| formula | symmetry | method | remark | total magnetic moment per atom [Bohr magnetons per atom] | lab value |
|---|---|---|---|---|---|
| cubic In1 Pd2 Ti1 | Fm3̄m, No. 225 | rev-vdW-DF2 | - | 0.0 | - |
| filled skutterudite CeRu₄P₁₂ | - | optB88-vdW | - | 0.0 | - |
| Heusler Co₂TiAl | Fm3̄m, No. 225 | r2SCAN+rVV10 | in its own antiferromagnetic order | 0.0 | saturation moment per atom 0.175 μB (L2_1) |
| Ni2HfGa | Fm-3m | BEEF-vdW | - | 0.0 | - |
| Ni2In-type MnPtGa | - | HSEsol | - | 1.4 | saturation moment per atom 0.8767 μB (Ni2In type, powder, 4 K, VSM magnetometry) |
| rock salt EuTe | Fm3̄m, No. 225 | vdW-DF2 | - | 3.5 | - |
| orthorhombic Ce1 Te3 | Cmcm, No. 63 | DFT (LDA) | in its own antiferromagnetic order | 0.0 | - |
| orthorhombic As1 Cr1 | Pnma, No. 62 | optB88-vdW | in its own antiferromagnetic order | 0.0 | As1 Cr1 (zincblende, F-43m): saturation moment per atom 1.5 μB (film, 300 K, epitaxial on GaAs(001), field in plane, SQUID magnetometry) |